DFT results

| Compound | Space group | System | Method | Result | observed |
|---|---|---|---|---|---|
| PtVSSe₃ | P3m1, trigonal | +0.8% biaxial strain parallel to (0001) | PBE+D3(BJ) | a-axis lattice constant 3.585 Å; c-axis lattice parameter 10.45 Å; density 7.355 g/cm³; mean nearest-neighbour distance 2.478 Å; shortest Pt nearest-neighbour distance 2.407 Å; maximum first-shell Pt–neighbour separation r_max 2.482 Å | - |
| Al₁₀Ni₂Sc | Cmcm, orthorhombic | - | PBE | a-axis lattice constant 8.908 Å; lattice parameter b 9.982 Å; c-axis lattice parameter 9.077 Å | - |
| Pt8In2Te | P4/mmm | -3% biaxial strain in the (001) plane | PBEsol | a-axis lattice constant 3.891 Å; c-axis lattice parameter 12.01 Å; density 17.51 g/cm³; mean nearest-neighbour distance 2.730 Å; shortest Pt nearest-neighbour distance 2.704 Å; maximum first-shell Pt–neighbour separation r_max 2.850 Å | - |
| Sn₂AlCr₂ | Cmce, orthorhombic | - | PBE | a-axis lattice constant 5.640 Å; lattice parameter b 18.47 Å; c-axis lattice parameter 6.729 Å | - |
| Ti₈Hf | Amm2, orthorhombic | -1% biaxial strain parallel to (001) | PBEsol | a-axis lattice constant 2.799 Å; lattice parameter b 4.507 Å; c-axis lattice parameter 23.87 Å; density 6.194 g/cm³; mean nearest-neighbour distance 2.673 Å; shortest Hf nearest-neighbour distance 2.661 Å | - |
| Zn₂CdMg₂O₅ | R3m, rhombohedral | uniaxially strained by +2% along [11-20] | PBE | a-axis lattice constant 3.315 Å; c-axis lattice parameter 41.10 Å; density 4.668 g/cm³; mean nearest-neighbour distance 2.009 Å; shortest Cd nearest-neighbour distance 2.176 Å; maximum first-shell Cd–neighbour separation r_max 2.237 Å | - |
| GaSc₃O₆ | R3, rhombohedral | pressure: 4 GPa | LDA | a-axis lattice constant 5.166 Å; c-axis lattice parameter 13.69 Å; density 4.731 g/cm³; mean nearest-neighbour distance 1.977 Å; shortest O nearest-neighbour distance 1.929 Å; maximum first-shell O–neighbour separation r_max 2.157 Å | - |
| Ga₃V₃Ti₂ | P6₃/mcm, hexagonal | - | PBE | a-axis lattice constant 7.460 Å; c-axis lattice parameter 5.049 Å | - |
| Co₃SrO₄ | P1, triclinic | - | PBE+U | a-axis lattice constant 5.801 Å; lattice parameter b 5.803 Å; c-axis lattice parameter 5.826 Å | - |
| Ir11Ni2Zn4C6 | Pmmm | - | PBE | a-axis lattice constant 2.739 Å; lattice parameter b 8.312 Å; c-axis lattice parameter 12.37 Å | - |
| Ni₃Cu₄MnO₈ | R-3m, rhombohedral | - | PBE+U | a-axis lattice constant 6.033 Å; c-axis lattice parameter 14.81 Å | - |
| Al₄CoRhNb₂ | R-3m, rhombohedral | pressure: 12 GPa | PBE | a-axis lattice constant 4.293 Å; c-axis lattice parameter 20.99 Å; density 6.776 g/cm³; mean nearest-neighbour distance 2.597 Å; ⟨d⟩ from the Nb site to its 14 NNs 2.802 Å | - |
| AlGaIn₂S₆ | P-6m2, hexagonal | pressure: 2 GPa | PBEsol | a-axis lattice constant 3.917 Å; c-axis lattice parameter 15.19 Å; density 4.268 g/cm³; mean nearest-neighbour distance 2.410 Å; shortest S nearest-neighbour distance 2.262 Å; maximum first-shell S–neighbour separation r_max 2.636 Å | - |
| NbTi₂ZrSi₈ | Pm, monoclinic | uniaxially strained by +2% along [100] | r²SCAN | a-axis lattice constant 7.280 Å; lattice parameter b 3.581 Å; c-axis lattice parameter 7.204 Å; density 4.611 g/cm³; mean nearest-neighbour distance 2.522 Å; shortest Nb nearest-neighbour distance 2.663 Å | - |
| AlGa₂ScO₆ | R3, rhombohedral | -3% biaxial strain parallel to (0001) | PBEsol | a-axis lattice constant 4.889 Å; c-axis lattice parameter 13.74 Å; density 5.385 g/cm³; mean nearest-neighbour distance 1.896 Å; shortest Al nearest-neighbour distance 1.862 Å; maximum first-shell Al–neighbour separation r_max 1.971 Å | - |
| WTiSi₄ | Amm2, orthorhombic | uniaxially strained by +2% along [100] | PBEsol | a-axis lattice constant 3.951 Å; lattice parameter b 3.319 Å; c-axis lattice parameter 12.69 Å; density 6.866 g/cm³; mean nearest-neighbour distance 2.569 Å; shortest Ti nearest-neighbour distance 2.629 Å | - |
| AlCu₂Co | R3m, rhombohedral | - | PBEsol | a-axis lattice constant 2.606 Å; c-axis lattice parameter 24.09 Å; density 7.487 g/cm³; mean nearest-neighbour distance 2.474 Å | - |
| SnHf₂SiO₈ | I-4m2, tetragonal | +3% biaxial strain parallel to (001) | LDA | a-axis lattice constant 6.830 Å; c-axis lattice parameter 6.210 Å; density 7.242 g/cm³; mean nearest-neighbour distance 1.842 Å; shortest Hf nearest-neighbour distance 2.091 Å; maximum first-shell Hf–neighbour separation r_max 2.234 Å | - |
| InNiKF₆ | Imma, orthorhombic | - | PBE+U | a-axis lattice constant 7.440 Å; lattice parameter b 7.816 Å; c-axis lattice parameter 10.74 Å | - |
| SnCs₂GeI₆ | P4/m, tetragonal | - | PBE | a-axis lattice constant 8.597 Å; c-axis lattice parameter 6.246 Å; density 4.383 g/cm³; mean nearest-neighbour distance 3.243 Å; shortest Ge nearest-neighbour distance 3.000 Å; maximum first-shell Ge–neighbour separation r_max 3.123 Å | - |
| ZrTi2TaVN5 | Imm2 | - | PBE | a-axis lattice constant 3.074 Å; lattice parameter b 4.357 Å; c-axis lattice parameter 15.34 Å; density 7.902 g/cm³; mean nearest-neighbour distance 2.141 Å; shortest Ta nearest-neighbour distance 2.156 Å | - |
| Nb₂ZrHfO₈ | Amm2, orthorhombic | +2% biaxial strain parallel to (001) | r²SCAN | a-axis lattice constant 3.637 Å; lattice parameter b 7.270 Å; c-axis lattice parameter 10.14 Å; density 7.230 g/cm³; mean nearest-neighbour distance 2.066 Å; shortest Hf nearest-neighbour distance 2.067 Å | - |
| SnSi₁₁ | P3m1, trigonal | -1.5% biaxial strain parallel to (0001) | r²SCAN | a-axis lattice constant 3.832 Å; c-axis lattice parameter 19.47 Å; density 2.868 g/cm³; mean nearest-neighbour distance 2.359 Å; shortest Si nearest-neighbour distance 2.340 Å; maximum first-shell Si–neighbour separation r_max 2.585 Å | - |
| Zr5CuSn3 | P63/mcm | - | r²SCAN | a-axis lattice constant 8.647 Å; c-axis lattice parameter 5.879 Å; density 7.640 g/cm³; mean nearest-neighbour distance 2.837 Å; shortest Zr nearest-neighbour distance 2.697 Å; maximum first-shell Zr–neighbour separation r_max 3.132 Å | a = 8.6, c = 5.868 Å (X-ray diffraction) |
| RhCo | R-3m | - | PBEsol | a-axis lattice constant 2.604 Å; c-axis lattice parameter 12.47 Å; density 11.01 g/cm³; mean nearest-neighbour distance 2.565 Å | - |
| Zr₂CaSrO₆ | P4/mmm, tetragonal | - | PBE | a-axis lattice constant 4.155 Å; c-axis lattice parameter 8.308 Å; density 4.703 g/cm³; mean nearest-neighbour distance 2.243 Å; minimum pair distance r_min around Zr sites 2.058 Å | - |
| 4H-SiC | P6₃mc, hexagonal | pressure: 10 GPa | PBE | a-axis lattice constant 3.050 Å; c-axis lattice parameter 9.983 Å; density 3.312 g/cm³; mean nearest-neighbour distance 1.867 Å; shortest Si nearest-neighbour distance 1.866 Å; maximum first-shell Si–neighbour separation r_max 1.877 Å | SiC (4H, P63mc) at ambient pressure: a = 3.073, c = 10.053 Å (300 K, X-ray diffraction), density 3.22 g/cm³ (298 K, from lattice parameters) |
| Hg₂₄Eu₄Lu | I-43m, cubic | - | PBE+U | a-axis lattice constant 11.61 Å | - |
| InGa2AlO6 | R3 | - | PBEsol | a-axis lattice constant 5.069 Å; c-axis lattice parameter 13.59 Å; density 6.215 g/cm³; mean nearest-neighbour distance 1.932 Å | - |
| MoWCa₂O₈ | C2, monoclinic | -0.5% biaxial strain parallel to (010) | PBE | a-axis lattice constant 11.39 Å; lattice parameter b 6.612 Å; c-axis lattice parameter 4.946 Å; density 4.744 g/cm³; mean nearest-neighbour distance 1.911 Å; shortest O nearest-neighbour distance 1.761 Å | - |
| Ti₄LaCa₂LiO₁₂ | I4/mmm, tetragonal | pressure: 16 GPa | LDA | a-axis lattice constant 5.277 Å; c-axis lattice parameter 14.94 Å; density 4.867 g/cm³; mean nearest-neighbour distance 2.016 Å; shortest Li nearest-neighbour distance 2.638 Å; maximum first-shell Li–neighbour separation r_max 2.683 Å | - |
| TiSi2C3 | P3m1 | at 20 GPa | PBEsol | a-axis lattice constant 2.712 Å; c-axis lattice parameter 9.151 Å; density 3.992 g/cm³; mean nearest-neighbour distance 1.796 Å; shortest C nearest-neighbour distance 1.519 Å; maximum first-shell C–neighbour separation r_max 1.632 Å | - |